First-principles data

crystal & space group & case & functional & remark & result & measured \\
\hline
barium imide (BaNH) & Ibam & (310)-oriented surface & r²SCAN+rVV10 & perhaps lowered by a distortion & surface energy per unit area 0.34 J m⁻² & - \\
YTcSi & P4/nmm & - & r²SCAN & - & density 6.20 g/cc; ΔE vs. competing phases 73 meV per atom; cohesive energy (E$_{coh}$) 5.64 eV/atom; D(E$_F$) 0.74 per eV per atom & - \\
ZrVSi & P4/nmm & - & r²SCAN & - & formation energy per atom -0.81 eV/atom & - \\
Na$_3$Sm$_2$Er$_3$Cl$_{18}$ & P$\bar{6}$ & element: Na, temperature: 600, vacancies: 2 & PET-OMat corrected by r²SCAN+rVV10, by classical dynamics & an upper limit & log₁₀ D*(Na) (value or upper bound, 600 K, 2% Na vacancies, MD with a DFT-corrected MLIP) -4.91 cm²/s; log σ$_{ion}$ (or upper bound) for Na at T = 600 K and 2% Na-site vacancy concentration -0.16 log₁₀ of S/cm & - \\
ZnAlF$_5$ & Immm & - & r²SCAN & - & formation energy per atom -3.28 eV/atom & - \\
Ba$_5$Nb$_2$O$_{10}$ & Cmc2$_1$ & - & r²SCAN & - & cell volume per atom 17.1 Å³/atom & - \\
manganous bromide (MnBr$_2$) & P$\bar{3}$m1 & - & r²SCAN+rVV10 & - & theoretical bandgap 3.02 eV & MnBr2 (P-3m1): band gap = 5.1 eV (film, 2 layers, 1.7 K, scanning tunnelling spectroscopy) \\
Be-doped GaAs (10^18.5 cm⁻³) grown at 900 °C with an anion share of 0.5 & - & - & VASP (PBEsol with hybrid band edges) & - & log₁₀(p/cm⁻³) 18.50; acceptor level E$_A$ 0.0202 eV; log₁₀ of the solubility C$_{sol}$ in cm⁻³ 20.20 & - \\
ErZrRu$_2$ & Fm$\bar{3}$m & - & r²SCAN & 4f moments left out & net spin moment 0.00 μ_B/atom & - \\
two-thirds H-terminated, one-third Cl-terminated Si(111) surface held at −2.5% strain & - & - & GGA-PBEsol & - & grafting energy E$_{graft}$ -0.235 eV per site & - \\
ZrBe2 & P6/mmm & (11-22) surface & r²SCAN & - & work function Φ 3.81 eV & - \\
TiN/AlN/GaN heterostructure under +0% strain with an 11-monolayer barrier and In in channel monolayer 5 & - & - & our DFT code (LDA) & planes in order from the GaN & sheet carrier concentration 25.6 10¹²/cm²; ⟨Φ$_B$⟩ 1.94 eV; min. buckling of a nitride atomic layer 0.55 Å; two-dimensional electron gas (2DEG) depth 9.38 Å; subband spacing 0.838 eV & - \\
otavite (cadmium(II) carbonate) & R$\bar{3}$c & - & r²SCAN & - & ionisation energy of a hydrogen-like donor 161.93 meV; a$_B$* of a hydrogen-like donor 5.0 Å; static relative permittivity ε$_r$ screening a point charge 9.7 & - \\
thallium magnesium trichloride (TlMgCl$_3$) & Pnma & - & r²SCAN+rVV10 & - & cell volume per atom 24.2 Å³/atom & - \\
AcCuSn & P6$_3$/mmc & - & r²SCAN & - & formation energy per atom -0.63 eV/atom & - \\
GaN: GaN with 1 O and 3 H added, and 1 Ga and 1 N removed, in charge state +1, structure fb8a50 & - & - & our DFT code (PBEsol) & - & energy difference ΔE with respect to the starting configuration -0.75 eV & - \\